HSE06 predicts that CrMo4 (space group R-3m, no. 166) has a density of electronic states g(E) within roughly 0.2 eV on either side of the Fermi level of 0.466 states/eV per atom. HSE06 gives BaSr2S3 (space group Immm) (remark: without LO-TO splitting) a highest phonon wavenumber at q = 0 (without LO–TO splitting) of 221 cm⁻¹. r2SCAN predicts that MgAl2HfN4 (space group P2/m) has an average distance between Al and its 6 nearest neighbours of 2.078 Å. LDA predicts that Cu2SiSe2Te (space group Imm2, no. 44) (in the unit cell of Cu2GeSe2Te) (remark: doubtful: the gap is so narrow that the bands may be crossed or inverted) has a calculated VBM–CBM gap of 0.0 eV. PBEsol gives AgAuTe2 (space group C2/m, no. 12) a polycrystalline shear wave velocity of 1.193 km/s and a θD^el of 136.0 K. rVV10 predicts that Hf2PdTe3Se3 (space group R3, no. 146) has a single-crystal elastic constant C44 of 8.49 GPa and a Hill-averaged Poisson ratio of 0.312. r2SCAN+rVV10 predicts that ZrMoSe3Te (space group P3m1, no. 156) ((0001) plane strained biaxially by -1%) has an a-axis length of 3.482 Å, a unit cell dimension c of 13.54 Å, a ρ_calc of 6.447 g/cm3, a mean nearest-neighbour distance of 2.644 Å, a minimum first-shell coordination distance d_min of Te of 2.911 Å and a maximum first-shell Te–neighbour separation r_max of 2.911 Å. PET-OMat-S (machine-learned potential) predicts that ScRuCo2C (space group P4/mmm, no. 123) (+2% equibiaxial strain in (001), other strain components zero) (remark: without LO-TO splitting) has a highest phonon wavenumber at q = 0 (without LO–TO splitting) of 544 cm⁻¹. HSE06 gives NiAu4Cu (space group P4/mmm, no. 123) (remark: without LO-TO splitting) a highest phonon wavenumber at q = 0 (without LO–TO splitting) of 209 cm⁻¹. HSE06 predicts that MoWC2 (space group P63/mmc) has a calculated VBM–CBM gap of 0.0 eV. Experimentally, MoWC2 (hexagonal, P-6m2) has a band gap of 0 eV (a metal, no gap). r2SCAN predicts that Sc6Bi2SbS3 (space group C2/m) (+1.6% uniaxial strain along [010]) has a density of electronic states g(E) within roughly 0.4 eV on either side of the Fermi level of 0.478 states/eV per atom, a strain energy Es of 1.846 meV atom⁻¹ and an axial stress under uniaxial loading (tensile positive) of 1.671 GPa. Tersoff (force field) gives 4H-Ge (space group P63/mmc) (-2.4% uniaxial strain along [11-20], other dimensions held) (remark: without LO-TO splitting) a highest phonon wavenumber at q = 0 (without LO–TO splitting) of 347 cm⁻¹. In experiments on unstrained Ge (diamond type, Fd-3m), the highest zone-centre phonon is 301 cm⁻¹ (Raman scattering). PBEsol gives RbK2ScCl6 (space group R-3, no. 148) an ε∞ (isotropic average) of 2.606, a direction-averaged n(0) of 1.614 and a birefringence (ne − no) of 0.022. r2SCAN+D3(BJ)-ATM predicts that Zr2NbN (space group P63/mmc) has an enthalpy of formation of -0.9 eV/atom. r2SCAN+SOC gives V6AgNi (space group Pm-3, no. 200) a cell volume per atom of 13 A^3/atom. r2SCAN predicts that CdIn2SiO6 (space group R3, no. 146) ((0001) plane strained biaxially by +0.75%) has an a-axis length of 5.347 Å, a unit cell dimension c of 13.98 Å, a ρ_calc of 6.706 g/cm3, a mean nearest-neighbour distance of 1.919 Å, a minimum first-shell coordination distance d_min of O of 1.807 Å and a maximum first-shell O–neighbour separation r_max of 1.845 Å. HSE06 gives Mg5S2Se3 (space group Imm2) a calculated minimum direct energy gap of 3.742 eV. vdW-DF2 gives La2Sc2InN5 (space group R3m, no. 160) a cell volume per atom of 15 A^3/atom. LDA gives Rb2NaRhBr6 (space group P-3m1, no. 164) an ε∞ (isotropic average) of 3.810 and a direction-averaged n(0) of 1.952. PET-OMAD-S+D3(BJ) (machine-learned potential) gives CdGaAsS (space group R3m, no. 160) a bulk modulus B0 of 67 GPa. r2SCAN+rVV10+SOC gives ordered Cd0.75Hg0.25S0.5Se0.5 (space group R3m, no. 160) an effective mass of electrons of 0.07 mₑ. mBEEF gives NaAsTe2 (space group R-3m, no. 166) a direction-averaged hole mass mh (harmonic mean) of 0.401 mₑ. HSE06 predicts that K2AuCl4 (space group P4/mmm) (remark: doubtful: a missing or small moment may come from starting with too little spin, or none) has a calculated VBM–CBM gap of 0.0 eV. PBEsol predicts that Rb5CuSbAs (space group R3m, no. 160) (in the unit cell of Cs5CuSbAs) (remark: without LO-TO splitting) has a highest phonon wavenumber at q = 0 (without LO–TO splitting) of 251 cm⁻¹. Stillinger-Weber (force field) predicts that 10H-zinc sulphide (-2.4% equibiaxial strain in (0001), other strain components zero) has a strain energy Es of 16.66 meV atom⁻¹ and a mean in-plane stress σ∥ (positive = tensile) of -6.819 GPa. PET-MAD-S 1.6 (machine-learned potential) predicts that W3Ge4Si2 (space group C222) has a G_Hill of 131.5 GPa, an isotropic Young's modulus in the Voigt–Reuss–Hill (VRH) scheme of 319.6 GPa, a Hill-averaged Poisson ratio of 0.215, an aggregate compressional wave velocity VP of 5.604 km/s, a polycrystalline shear wave velocity of 3.375 km/s and a θD^el of 457.2 K. PET-MAD-S 1.6+D3(BJ) (machine-learned potential) predicts that TiS3 (titanium trisulfide) (space group Cmcm, no. 63) ((010) plane strained biaxially by +1.5%) has a lowest ω_opt(Γ) (< 0 if imaginary) of 69.48 cm⁻¹. PBEsol gives CaZn2O3 (space group P63mc, no. 186) a bulk modulus B0 of 112 GPa. r2SCAN predicts that Sc3MoRu2 (space group P4/mmm, no. 123) has a density of electronic states g(E) within roughly 0.2 eV on either side of the Fermi level of 0.837 states/eV per atom. r2SCAN+D3(BJ)-ATM gives AuCaSb (space group F-43m, no. 216) a cell volume per atom of 25 A^3/atom. In the lab, AuCaSb (P63/mmc) shows a volume of 23.85 Å³/atom (diffraction). PBEsol+U gives MnTa2O6 (manganese tantalate) (space group C2/m, no. 12) a maximum local spin moment of 4.680 μB. WC gives Sc2Te3 (space group C2/c) (at 2 GPa) a density of electronic states g(E) within roughly 0.2 eV on either side of the Fermi level of 0.069 states/eV per atom.